DFT results

formula; space group; system; experiment; method; result
Cl6CrV; -; 2D form, -1% in-plane uniaxial strain perpendicular to the shortest lattice vector; -; DFT-PBEsol; electron affinity 5.75 eV
cubic HgTe; F-43m, no. 216; under uniaxial strain of +1.6% in the [110] direction; unstrained HgTe (F-43m): volume = 33.70 Å³/atom (diffraction); Stillinger-Weber (force field); average volume per atom 33.9 Å³/atom
orthorhombic B5InN3P3; Amm2, no. 38; -; -; PET-OMat-S+D3(BJ) (machine-learned potential); wavenumber of the lowest-lying optical phonon at the Brillouin zone centre (negative if imaginary) -250.6 cm-1
monoclinic C3N3Nb2Ti4; Pm, no. 6; -; -; DFT-PBEsol; DOS near E_F (about ±0.4 eV) 0.335 states/eV per atom
cubic Co6Gd12Sn; Im-3, no. 204; -; -; PBE+U; average volume per atom 25.0 Å³/atom
cubic CuSe; Fm-3m, no. 225; -; CuSe (P63/mmc): volume = 19.31 Å³/atom (diffraction); DFT-PBE; average volume per atom 17.1 Å³/atom
orthorhombic Br3Cl3Cs2Tl2; Fmm2, no. 42; under uniaxial strain of +0.8% in the [010] direction; -; DFT-r2SCAN; "maximum first-shell bond length around chlorine 2.976 Å; mean ε_trans -0.136 %"
tetragonal AgGe2In2; I41/amd, no. 141; -; -; DFT-PBE; average volume per atom 23.9 Å³/atom